First-principles data

## Cs2AgAlCl6 (Fm-3m)
DFT-r2SCAN results
volume: 26.8 Å³ per atom

## orthorhombic Br2GeSr3 (#71)
DFT-HSE06 results
volume: 34.6 Å³ per atom

## tetragonal Ba5I4Sb (#87)
DFT-r2SCAN results
volume: 43.3 Å³ per atom

## monoclinic copper zirconium selenide Cu2ZrSe3 (#12)
DFT-HSE06 results
volume: 21.5 Å³ per atom

## triclinic CuPO3F (copper monofluorophosphate) (#2)
r2SCAN+U+rVV10 results
volume: 12.9 Å³ per atom
measured: volume = 13.04 Å³/atom (120 K, diffraction)

## As2SO6 (P21212)
r2SCAN+D4 results
volume: 14.1 Å³ per atom
measured: volume = 14.31 Å³/atom (diffraction)

## monoclinic Gd4O4Se3 (#8)
DFT-r2SCAN results
volume: 18.8 Å³ per atom

## HgZnSeS (R3m)
HSE06+D3 results
volume: 23.5 Å³ per atom

## rhombohedral O8P2TiV (#146)
r2SCAN+U results
volume: 12.2 Å³ per atom

## rhombohedral rhodium gallium germanide Rh4GaGe3 (#146)
r2SCAN+rVV10 results
volume: 14.1 Å³ per atom

## hexagonal scandium rhodium phosphide ScRh6P4 (#174)
DFT-r2SCAN results
volume: 14.0 Å³ per atom

## AlAsO3 (R-3)
r2SCAN0 results
volume: 12.9 Å³ per atom

## orthorhombic AgAsS2 (#62)
HSE06+D3 results
volume: 20.5 Å³ per atom
measured: AgAsS2 (R-3): volume = 21.44 Å³/atom (diffraction)

## cubic hafnium cobalt boride Hf2Co6B (#225)
DFT-r2SCAN results
volume: 11.7 Å³ per atom

## tetragonal rubidium sodium manganese fluoride Rb2NaMnF6 (#139)
DFT-HSE06 results
volume: 15.5 Å³ per atom
measured: volume = 15.15 Å³/atom (diffraction)

## Ruddlesden-Popper Ba2O4Zr (#139)
DFT-r2SCAN results
volume: 16.9 Å³ per atom
measured: volume = 17.16 Å³/atom (diffraction)